DFT results

vdW-DF2 predicts that the (11-20) surface of Co3PdNi2 in P-6m2 (5.1 Å film) has a DOS near EF (about ±0.2 eV) of 1.382 states/eV per atom and a max. atomic spin moment ms of 1.930 μ_B.

r2SCAN gives a Ge-for-Si substitution (site 1 of 4) in TiSi₄TaC₆ in P3m1 (1 out of 16) a DOS near EF (about ±0.4 eV) of 0.167 states/eV per atom.

r2SCAN gives Co₃Rh₃WTi in P-4m2 a cell parameter a of 3.680 Å and a cell length c of 7.476 Å.

HSE06 predicts that the (11-20) surface of Hf4AuGaN2 in P-6m2 (4.8 Å film) has a work function φ of 3.57 eV.

LDA gives the Ni₃Pt (10-10) surface in R-3m (6.8 Å thick) a DOS near EF (about ±0.2 eV) of 1.880 states/eV per atom, a spin polarisation in the vicinity of the Fermi level of -72.70 % and a max. atomic spin moment ms of 0.800 μ_B.

r2SCAN gives AgCo₃ in Pmmn a net magnetization of 1.43 μB/atom.

rVV10 predicts that an As-for-S substitution in LaSAt in R-3m (1 out of 8) has a substitution energy of 3.33 eV.

sX-LDA gives the (001) surface of weissbergite (thallium antimony sulfide) (11.2 Å thick) an EA of 3.76 eV.

PBEsol predicts that a (100)-oriented film of Ni₅Pt₄ (approximately 8 Å thick, {110} in cubic notation, with copper replacing the outermost nickel) has an average nearest-neighbor distance of 2.504 Å, a thickness d from the bottommost to the topmost atom of 6.536 Å and a first-neighbor distance from a substitutional site to the film's host atoms of 2.476 Å.

PBEsol gives FeMoCo16 in C2/m a net magnetization of 1.35 μB/atom.

HSE06 predicts that the RhNbBaO₆ (11-20) surface in P312 (5.3 Å thick) has a calculated minimum direct band gap of 2.195 eV and a max. atomic spin moment ms of 0.000 μ_B.

PBEsol predicts that a Br-for-S substitution in SnHgCu₂S₂Se₂ in C2 (1 out of 8) has a substitution energy of 0.40 eV.

PBEsol gives a Ta-for-Y substitution in YB₂C₂ in I4/mcm (1 out of 8) a cell parameter a of 5.315 Å, a cell length c of 6.891 Å, an average distance from the impurity site to the 16 nearest atoms of 2.619 Å and a ΔV_atom/V_atom of -2.518 %.

HSE06 gives the NiAs-type scandium monotelluride (11-20) surface in P6₃/mmc (18.2 Å thick) a work function φ of 3.30 eV.

PBEsol gives a Si-for-Al substitution (next to 3 P and 1 Sb) in Al₅PAsSb₃ in R3m (1 out of 20) (remark: doubtful: the moment doesn't fit the electron count, so bands are partly filled on this k-mesh) a calculated E_LUMO − E_HOMO of 0.000 eV.

r2SCAN+D3(BJ) gives the (100) surface of Sc2In3 in P4/m (10.6 Å film) a DOS near EF (about ±0.2 eV) of 0.792 states/eV per atom.

HSE06 predicts that the (11-20) surface of CdHgO2 in R-3m (7.0 Å film) has a calculated minimum direct band gap of 2.448 eV.

LDA predicts that AlNiCoFe in F-43m has a DOS near EF (about ±0.4 eV) of 1.054 states/eV per atom, a spin polarisation in the vicinity of the Fermi level of -58.22 % and a max. atomic spin moment ms of 2.608 μ_B.

PET-OMat-S (machine-learned potential) gives AgZn₃Cd₆Sr in P-6m2 a G_VRH of 13.36 GPa, an E_VRH of 36.71 GPa, a second-order elastic constant C11 of 64.50 GPa, a second-order elastic constant C12 of 44.17 GPa, a second-order elastic constant C13 of 36.35 GPa and a second-order elastic constant C33 of 73.49 GPa.

In experiments on Sc2Se3 (Fddd), the band gap is 2.13 eV. HISS gives scandium(III) selenide (Sc₂Se₃) in P-31c a calculated largest energy gap near the Fermi level of 2.220 eV and a calculated E_LUMO − E_HOMO of 2.220 eV.

HSE06 predicts that a neutral native Hf interstitial in In₂Hf in P4/mmm (24-atom cell, Hf-rich growth conditions) (remark: doubtful: it includes the strain energy of another functional's geometry) has a ΔEf of 0.50 eV.

Measurements on ZnMoO4 (P2/c) find an optical gap of 3.17 eV (at an unstated temperature, by optical absorption, on a powder of microcrystals). HISS predicts that Pd substituting for Zn in ZnMoO4 in P2/c (1 in 4) has a calculated largest energy gap near the Fermi level of 3.181 eV, a calculated E_LUMO − E_HOMO of 3.181 eV, a total magnetization of the cell of 2 μ_B and a max. atomic spin moment ms of 1.475 μ_B.

rev-vdW-DF2 gives the Ga₂Zn₂MgBa (11-20) surface in P-3m1 (8.8 Å thick) a DOS near EF (about ±0.2 eV) of 0.503 states/eV per atom.

r2SCAN+D3(BJ) predicts that a two-dimensional (2D) nanosheet of FeTaTe₂ in P3m1 (1L nanosheet) has an enthalpy of formation of -0.12 eV atom⁻¹.

PBEsol gives Ag₂Y₂Te₃Se in P-3m1 an enthalpy of formation of -0.96 eV atom⁻¹.

r2SCAN+D3(BJ) predicts that Zr₂N₂BrI in Pmm2 has a cell volume per atom of 22.9 Å3/atom.

r2SCAN predicts that the (100) surface of CuAl2AsSe2 in I-4m2 (7.9 Å film) has an IP of 4.41 eV.

HSE06 predicts that a neutral vacant Al site (site 3 of 3) in Al₆Ga₂Sr in P4/mmm (36-atom simulation cell, with respect to the elemental phases) (remark: doubtful: it includes the strain energy of another functional's geometry) has a ΔEf of 0.82 eV.

optB88-vdW gives Hf₃SSe₃Te₂ in P3m1 a DOS near EF (about ±0.4 eV) of 0.204 states/eV per atom.

In the lab, ZnMn (Pm-3m) shows a volume of 14.47 Å³/atom (diffraction). PET-OMat-S (machine-learned potential) predicts that ZnMn in Pm-3m has a cell volume per atom of 13.6 Å3/atom.

PBEsol gives In₂ScY₃N₆ in Pmmm a harmonic mean of the directional hole effective masses of 0.325 mₑ, a G_VRH of 111.0 GPa, an E_VRH of 275.2 GPa, an ω_max(Γ) of the simulation cell of 574.3 1/cm, a mixing enthalpy with respect to Pmmm YScN₂ and Pmmm YInN₂ of 23.75 meV atom⁻¹ and a ν_VRH of 0.239.

r2SCAN+rVV10 gives TaCrCa₂O₆ in C2/m (remark: not the ground state) a calculated largest energy gap near the Fermi level of 2.085 eV and a calculated E_LUMO − E_HOMO of 2.085 eV.